formula & symmetry & method & largest driving force per Ni atom to decompose in water at pH 14 from 0.6 to 1.5 V [eV] \\
\hline
LaNiO3 & R-3c & derived from a Pourbaix diagram (r2SCAN+U, with tabulated energies of ions and oxides) & 0.95 \\